Al(IO3)F2 [P6_3] was studied in r2SCAN, where its volume equals 16.1 A^3/atom.
Within r²SCAN+rVV10, Co2Te3 [P63/mcm] is found to have a volume of 20.5 A^3/atom.
Within r2SCAN, In2IrO5 [Cc] is found to have a volume of 12.2 A^3/atom.
Li2(B2H7)(BH4) [Pmn2_1] was studied in r2SCAN, where its volume equals 9.0 A^3/atom.
Within r2SCAN, Nd4Cu5O11 [C2/m] is found to have a volume of 12.7 A^3/atom.
Zn2Al2PN5 [P1] was studied in r²SCAN+rVV10, where its volume equals 10.4 A^3/atom.
Within r²SCAN+U, Co3(AsO4)2 [Cmce] is found to have a volume of 10.9 A^3/atom.
PdNbO4 [Pc] was studied in r2SCAN, where its volume equals 11.5 A^3/atom.
Within r²SCAN+rVV10, GaHfSbO6 [Pc] is found to have a volume of 11.0 A^3/atom.
Ni3PdSb3 [Pbcm] was studied in r²SCAN+rVV10, where its volume equals 16.5 A^3/atom.
Within r²SCAN+rVV10, MgCd2As2 [P4_2/nmc] is found to have a volume of 24.7 A^3/atom.
Within r2SCAN, MgTi2Au [P4_2/mmc] is found to have a volume of 17.1 A^3/atom.
Within r²SCAN+rVV10, RbAuBr3 [C2/m] is found to have a volume of 32.4 A^3/atom. In the lab, it shows a volume of 33.93 Å³/atom (diffraction).
Hf2Si3Bi2 [P-1] was studied in r²SCAN+rVV10, where its volume equals 21.9 A^3/atom.
K2[B(OH)3](C4H2O4) [P2_12_12_1] was studied in r2SCAN, where its volume equals 11.7 A^3/atom. In the lab, it shows a volume of 11.74 Å³/atom (296 K, diffraction).
Within r2SCAN, LiCa6Ni3O12 [R32] is found to have a volume of 11.1 A^3/atom.
MnTiO4 [Pmn2_1] was studied in r²SCAN+U, where its volume equals 9.9 A^3/atom.
Within r2SCAN, Zn4MoN4 [P1] is found to have a volume of 12.6 A^3/atom.
Within r²SCAN+rVV10, Sb2SiTe5 [P-3] is found to have a volume of 32.4 A^3/atom.
InSb [Pmma] was studied in r²SCAN+rVV10, where its volume equals 35.5 A^3/atom. Experimentally, InSb (F-43m) has a volume of 34.12 Å³/atom (diffraction).
Zn2TiMoN4 [R-3m] was studied in r2SCAN, where its volume equals 10.5 A^3/atom.
MnSc2HfSe6 [C2/m] was studied in r²SCAN+rVV10, where its volume equals 23.5 A^3/atom.
Within r2SCAN, VO2F [P1] is found to have a volume of 12.1 A^3/atom.
Within r2SCAN, Ba3Os5O15 [P4/mbm] is found to have a volume of 13.0 A^3/atom.